{"formula": "HfO2 (hafnium oxide)", "sg": "Pa-3", "xc": "rSCAN", "calculated energy gap [eV]": 4.44, "lab value": "HfO2 (amorphous): band gap = 5.7 eV (electron energy loss spectroscopy)"}
{"formula": "L10 NiFe", "case": "-1.5% (001) biaxial strain", "xc": "EAM (force field)", "atomic volume [Å3/atom]": 10.2, "lab value": "unstrained NiFe (P4/mmm): volume = 11.49 Å³/atom (diffraction)"}
{"formula": "BAl3P2As2", "sg": "Pmm2", "xc": "GFN1-xTB (tight binding)", "remark": "without LO-TO splitting", "maximum zone-center phonon frequency (no LO-TO splitting) [cm⁻¹]": 564}
{"formula": "Al-Co compound Al3Co", "sg": "Pm-3m", "xc": "PET-OMat-S (machine-learned potential)", "polycrystalline shear modulus in the Voigt-Reuss-Hill approximation [GPa]": 61.93, "Young's modulus (Voigt–Reuss–Hill average) [GPa]": 160.8, "C11 [GPa]": 210.2, "C12 [GPa]": 93.61, "C44 [GPa]": 64.48, "Poisson's ratio from the Hill-averaged bulk and shear moduli": 0.298}
{"formula": "Na-Eu-Zn compound NaEuZn2", "sg": "P4/mmm", "case": "under an applied pressure of 1.5 GPa", "xc": "PBE", "magnetic moment per atom [μ_B/atom]": 0.00}
{"formula": "GeBi2Te4", "case": "2D form, uniaxial strain of +2% parallel to the shortest primitive vector", "xc": "SCAN", "remark": "doubtful", "electron affinity [eV]": 4.47}
{"formula": "Mn2ZnS3 (manganese zinc sulfide)", "sg": "Immm", "xc": "SCAN", "remark": "not the ground state", "D(E) averaged from about 0.2 eV below to about 0.2 eV above E_F [states/eV per atom]": 0.167, "spin polarization near E_F [%]": 24.37, "max. atomic spin moment m_s [Bohr magnetons]": 4.386}
{"formula": "TaSTe", "sg": "P-6m2", "xc": "PBE+D3(BJ)", "remark": "doubtful", "D(E) averaged from about 0.2 eV below to about 0.2 eV above E_F [states/eV per atom]": 1.114}
{"formula": "Pb2ZrTiO6 (lead zirconium titanium oxide)", "sg": "Amm2", "xc": "HSE03", "calculated energy gap [eV]": 3.09}
{"formula": "Tl2MnGaF7 (thallium manganese gallium fluoride)", "sg": "Imma", "xc": "PBE+U", "magnetic moment per atom [μ_B/atom]": 0.00}
{"formula": "Cu2InGaO4 (copper indium gallium oxide)", "sg": "C2/m", "case": "+1% uniaxial strain parallel to [001]", "xc": "r2SCAN", "remark": "doubtful", "hole eff. mass (directional harmonic avg.) [m_0]": 2.646}
{"formula": "TiSnS4 (titanium tin sulfide)", "sg": "Imma", "xc": "PBE", "a-axis lattice constant [Å]": 6.980, "cell length b [Å]": 7.435, "c lattice constant [Å]": 10.38, "mass density [g/cm^3]": 3.633, "avg. NN distance r_NN [Å]": 2.482, "smallest first-neighbour distance of tin [Å]": 2.573}
{"formula": "β-SnSe", "sg": "Cmcm", "xc": "rev-vdW-DF2", "remark": "doubtful: the k-points may have missed a band edge, or a crossing of bands", "calculated energy gap [eV]": 0.33, "lab value": "SnSe (Pnma): band gap = 0.9 eV (indirect)"}
{"formula": "Ga2AlInAsBi3", "sg": "Cm", "xc": "PBEsol", "remark": "doubtful", "D(E) averaged from about 0.2 eV below to about 0.2 eV above E_F [states/eV per atom]": 0.075}
{"formula": "SiO2", "sg": "P6222", "case": "+1.5% equibiaxial strain in (0001), other strain components zero", "xc": "PBEsol", "remark": "without LO-TO splitting", "maximum zone-center phonon frequency (no LO-TO splitting) [cm⁻¹]": 1144, "lab value": "unstrained SiO2 (rutile (stishovite), P42/mnm): highest zone-centre phonon = 967 cm⁻¹ (Raman scattering)"}
{"formula": "MnP-type NiSi", "sg": "Pnma", "case": "-1% (001) biaxial strain", "xc": "GFN1-xTB (tight binding)", "remark": "doubtful: it relaxed to a cell whose proportions differ from the given one's by over 8%", "atomic volume [Å3/atom]": 13.8, "lab value": "unstrained NiSi (Pnma): volume = 12.09 Å³/atom (diffraction)"}
{"formula": "SnWTe8 (tin tungsten telluride)", "sg": "P422", "xc": "optB88-vdW", "atomic volume [Å3/atom]": 36.0}
{"formula": "3R-MoSe2", "sg": "R3m", "xc": "HSE06@PBE", "calculated energy gap [eV]": 1.15, "lab value": "MoSe2 (3-layer polytype, R3m): optical gap = 1.4 eV (nanostructure, 2 layers, 4 K, photoluminescence)"}
{"formula": "Li-Ag compound Li3Ag5", "sg": "P3m1", "xc": "WC", "calculated energy gap [eV]": 0.00}
{"formula": "GeSiO4", "sg": "C2221", "xc": "PBE", "a-axis lattice constant [Å]": 10.13, "cell length b [Å]": 10.14, "c lattice constant [Å]": 7.481, "mass density [g/cm^3]": 2.847, "avg. NN distance r_NN [Å]": 1.675}
{"formula": "MgAl2S2Se2", "sg": "R-3m", "case": "-1.6% (0001) biaxial strain", "xc": "SCAN", "hole eff. mass (directional harmonic avg.) [m_0]": 0.964}
{"formula": "InN (indium nitride)", "case": "-2.25% (0001) biaxial strain", "xc": "PET-OMat-S+D3(BJ) (machine-learned potential)", "lowest Γ-point phonon frequency excluding acoustic modes (imaginary reported as negative) [cm⁻¹]": 76.36}
{"formula": "TiVO4 (titanium vanadium oxide)", "sg": "P-421m", "case": "+3% (100) biaxial strain", "xc": "MACE-MPA-0 (machine-learned potential)", "atomic volume [Å3/atom]": 10.8}
{"formula": "gamma-Nb4N3", "sg": "I4/mmm", "case": "+3% biaxial strain in the (100) plane", "xc": "PBEsol", "atomic volume [Å3/atom]": 12.3}